Task: estimate the DFT (PBEsol) result for indium gallium nitride (In₂GaN₃) (space group No. 156) ((0001)-plane biaxial strain: -3%).
Answer: lattice constant a 3.314 Å, lattice constant c 17.08 Å, density 6.980 g/cm³, mean distance to the nearest neighbour 2.023 Å, shortest distance from Ga to its first shell of neighbours 1.915 Å and longest distance from Ga to its first shell of neighbours 2.008 Å

Task: estimate the PET-MAD-S 1.6 (machine-learned potential) result for thorium platinum silicide (ThPt₂Si₂) (space group No. 139).
Answer: lowest optical phonon at the zone centre (negative if imaginary) 39.07 cm⁻¹

Q: What does r2SCAN0 give for ordered CsTlBr₁.₅Cl₁.₅ (space group No. 42)?
A: The calculated smallest direct gap is 2.855 eV.

Task: estimate the SevenNet-l3i5 (machine-learned potential) result for ordered Ta₀.₂₅Nb₀.₇₅S₂ (space group No. 10) (remark: without LO-TO splitting).
Answer: top optical phonon 416 cm-1

Task: estimate the DFT (PBE) result for C40 CrSi₂.
Answer: calculated smallest direct gap 0.512 eV
In the lab, it shows a smallest direct gap of 0.67 eV (optical absorption).

Task: estimate the DFT (PBE) result for vanadium molybdenum nitride (VMoN₂) (space group No. 194) ((0001)-plane biaxial strain: +1.6%).
Answer: volume 9.6 Å³/atom

Task: estimate the r2SCAN meta-GGA result for lanthanum bismuth iron oxide (LaBiFe₂O₆) (space group No. 155) (remark: doubtful: it includes the strain energy of another functional's geometry).
Answer: energy of formation -2.04 eV/atom

Q: What does DFT (PBE) give for Pt3PdSi4 (space group Pm) (+2% uniaxial strain along [100], other dimensions held)?
A: The mean distance to the nearest neighbour is 2.452 Å, the shortest distance from Si to its first shell of neighbours is 2.440 Å and the longest distance from Si to its first shell of neighbours is 2.921 Å.

Task: estimate the PET-MAD-S 1.6 (machine-learned potential) result for strontium copper oxide (SrCu₂O₃) (space group No. 65) ((010)-plane biaxial strain: -2.4%).
Answer: volume 12.7 Å³/atom

Q: What does PET-OMat-S (machine-learned potential) give for Cr₅FeSe₃Te₃ (space group No. 156)?
A: The volume is 20.8 Å³/atom.

Task: estimate the r2SCAN meta-GGA result for rutile NbO₂ (9 GPa).
Answer: change in volume -3.222 %

Task: estimate the DFT (PBE) result for GaSb (space group F-43m) (on the lattice of GaBi).
Answer: longitudinal speed of sound in a polycrystal 3.483 km/s, transverse speed of sound in a polycrystal 2.269 km/s and elastic Debye temperature 229.6 K
When unstrained GaSb (F-43m) is measured, the longitudinal speed of sound is 4.26 km/s (298 K), the transverse speed of sound is 2.52 km/s and the Debye temperature is 265 K.

Q: What does PET-OMat-S (machine-learned potential) give for lithium manganese iron oxide (Li₂MnFeO₄) (space group No. 3)?
A: The shear modulus (Hill average) is 60.97 GPa, the Young's modulus (Hill average) is 154.8 GPa, the Poisson's ratio (Hill average) is 0.270, the longitudinal speed of sound in a polycrystal is 6.836 km/s, the transverse speed of sound in a polycrystal is 3.839 km/s and the elastic Debye temperature is 601.2 K.

Task: estimate the DFT (PBE) result for yttrium indium nitride (YInN₂) (space group No. 123) ((001)-plane biaxial strain: -1%).
Answer: density of states at the Fermi level 0.022 states/eV per atom, energy relative to the unstrained cell 2.835 meV/atom and mean in-plane stress, positive in tension -3.132 GPa

Task: estimate the DFT (PBE) result for a sheet of Pt3Te2 (-1% biaxial strain in its plane) (remark: without LO-TO splitting).
Answer: top optical phonon 188 cm-1

Task: estimate the MACE-MPA-0 (machine-learned potential) result for V3Te4 (space group P63/m) (remark: doubtful: it relaxed to a cell whose proportions differ from the given one's by over 8%; without LO-TO splitting).
Answer: top optical phonon 211 cm-1

Q: What does DFT (PBEsol) give for scandium cadmium indium oxide (ScCdInO₄) (space group No. 160)?
A: The hole mass (harmonic mean over directions) is 2.131 m_e, the shear modulus (Hill average) is 36.16 GPa, the Young's modulus (Hill average) is 100.2 GPa, the elastic constant C11 is 210.2 GPa and the elastic constant C12 is 138.4 GPa.

Q: What does SevenNet-l3i5+D3(BJ) (machine-learned potential) give for ordered Ge₂.₅Sn₀.₅N₄ (space group No. 166)?
A: The shear modulus (Hill average) is 125.2 GPa, the Young's modulus (Hill average) is 314.3 GPa, the elastic constant C11 is 394.4 GPa, the elastic constant C12 is 132.6 GPa, the elastic constant C13 is 114.9 GPa and the elastic constant C33 is 409.5 GPa.

Task: estimate the MACE-MPA-0 (machine-learned potential) result for rock-salt LaN (space group No. 225).
Answer: volume 18.6 Å³/atom
Experimentally, LaN (Fm-3m) has a volume of 18.62 Å³/atom (diffraction).

Q: What does PET-OMAD-S+D3(BJ) (machine-learned potential) give for barium lead tin oxide (BaPbSn₂O₆) (space group No. 38) ((001)-plane biaxial strain: -0.5%)?
A: The energy relative to the unstrained cell is 0.638 meV/atom and the mean in-plane stress, positive in tension is -1.534 GPa.

Task: estimate the r2SCAN meta-GGA result for sodium iron manganese oxide (Na₃Fe₃MnO₈) (space group No. 166).
Answer: net moment 0.80 μB/atom

Task: estimate the MACE-MPA-0 (machine-learned potential) result for wurtzite BP.
Answer: volume 11.8 Å³/atom
When BP (F-43m) is measured, the volume is 11.77 Å³/atom (diffraction).

Task: estimate the r2SCAN meta-GGA result for chalcopyrite MgGeAs₂.
Answer: volume 24.6 Å³/atom

Q: What does DFT (PBE) give for Sn5Si9 (space group R3m)?
A: The density is 3.929 g/cm³, the mean distance to the nearest neighbour is 2.493 Å, the lattice constant a is 4.144 Å, the lattice constant c is 72.13 Å and the mean distance from the Sn site to its 4 nearest neighbours is 2.636 Å.

Task: estimate the rVV10 result for cerium yttrium cobalt silicide (CeYCo₄Si₄) (space group No. 12) ((001)-plane biaxial strain: +2%) (remark: doubtful).
Answer: density of states within about 0.2 eV of the Fermi level 0.780 states/eV per atom

Task: estimate the MS2 result for Na2CsScF6 (space group I4/m).
Answer: calculated band gap 5.37 eV

Task: estimate the PET-MAD-S 1.6 (machine-learned potential) result for tin nitride (Sn₃N₄) (space group No. 220).
Answer: lowest optical phonon at the zone centre (negative if imaginary) 79.95 cm⁻¹

Q: What does PET-OMat-S (machine-learned potential) give for manganese cobalt nickel germanide (Mn₂CoNiGe₂) (space group No. 187) ((0001)-plane biaxial strain: -1%)?
A: The volume is 12.3 Å³/atom.

Task: estimate the MACE-MPA-0 (machine-learned potential) result for TiMoCN (space group R3m).
Answer: volume 9.9 Å³/atom

Q: What does TPSS give for a two-dimensional (2D) nanosheet of ZrPtS₂Se₂ (in-plane uniaxial ε = +0.75%, ⊥ shortest lattice translation) (remark: doubtful)?
A: The ionization energy is 5.45 eV.

Task: estimate the SevenNet-0 (machine-learned potential) result for Sb₂FeGaO₆ (space group No. 146) ((0001)-plane biaxial strain: -3%).
Answer: energy relative to the unstrained cell 14.33 meV/atom and mean in-plane stress, positive in tension -6.309 GPa

Q: What does r2SCAN meta-GGA give for B2 AlNi (space group No. 221)?
A: The volume is 11.7 Å³/atom.
As measured, AlNi (Pm-3m) has a volume of 11.96 Å³/atom (diffraction).